Simulation summary

NaNbO3 [R3c] by r²SCAN → optical dielectric constant 4.78, wavenumber of the lowest optical phonon at the Γ point 101 cm-1, max. Gamma-point phonon frequency (incl. LO/TO splitting) 916 cm-1, average frequency ω_avg of the polar lattice vibrations 154 cm-1
CaLa2O4 [Fd-3m] by r²SCAN → optical dielectric constant 3.62, wavenumber of the lowest optical phonon at the Γ point 47 cm-1, max. Gamma-point phonon frequency (incl. LO/TO splitting) 516 cm-1
Sc(SCN)S [P21/m] by r²SCAN → optical dielectric constant 4.73
arsenolite (arsenic trioxide) [Fd-3m, no. 227] by r²SCAN → optical dielectric constant 2.95, wavenumber of the lowest optical phonon at the Γ point 70 cm-1, max. Gamma-point phonon frequency (incl. LO/TO splitting) 844 cm-1, average frequency ω_avg of the polar lattice vibrations 373 cm-1
orthorhombic CaTiO3 [Pnma] by r²SCAN → optical dielectric constant 5.64, wavenumber of the lowest optical phonon at the Γ point -34 cm-1, max. Gamma-point phonon frequency (incl. LO/TO splitting) 813 cm-1 [measured: electronic permittivity 6.3 (perovskite)]
LiRaF3 [Pm-3m] by r²SCAN → optical dielectric constant 2.56
cubic Ga4SiS4 [Pa-3, no. 205] by r²SCAN → optical dielectric constant 7.33
osarsite (OsAsS) [P21/c] by r²SCAN → optical dielectric constant 15.81, wavenumber of the lowest optical phonon at the Γ point 135 cm-1, max. Gamma-point phonon frequency (incl. LO/TO splitting) 472 cm-1, dielectric factor 1/ε∞ − 1/ε0 in the Fröhlich coupling 0.0182
orthorhombic indium oxyiodide (InOI) [Pmmn, no. 59] by r²SCAN → optical dielectric constant 4.71
rhombohedral Na5Mg2AlF12 [R3, no. 146] by r²SCAN → optical dielectric constant 1.86, lowest optical phonon frequency 74 cm-1, max. Gamma-point phonon frequency (incl. LO/TO splitting) 674 cm-1, dielectric factor 1/ε∞ − 1/ε0 in the Fröhlich coupling 0.391
triclinic lithium tetrachloroiodate (LiICl4) [P-1, no. 2] by r²SCAN → optical dielectric constant 3.79
orthorhombic tellurium dioxide (TeO2) [Pmc21, no. 26] by r²SCAN → optical dielectric constant 4.79 [measured: TeO2 (alpha, tetragonal paratellurite, P41212): electronic permittivity 5.38 (single crystal, along c, 300 K, FT-IR reflectance)]
monoclinic KSbP2S6 [P21, no. 4] by r²SCAN → optical dielectric constant 5.79
Li2ZrF6 [P-31m] by r²SCAN → optical dielectric constant 2.27, lowest optical phonon frequency 165 cm-1, max. Gamma-point phonon frequency (incl. LO/TO splitting) 634 cm-1, highest principal index of refraction 1.51, max. principal BEC of Zr 4.60 e
tetragonal NaBaBN2 [P4/nmm, no. 129] by r²SCAN → optical dielectric constant 3.75, wavenumber of the lowest optical phonon at the Γ point -59 cm-1, max. Gamma-point phonon frequency (incl. LO/TO splitting) 1792 cm-1
hexagonal β-copper(I) thiocyanate by r²SCAN → optical dielectric constant 4.59, wavenumber of the lowest optical phonon at the Γ point 26 cm-1, max. Gamma-point phonon frequency (incl. LO/TO splitting) 2207 cm-1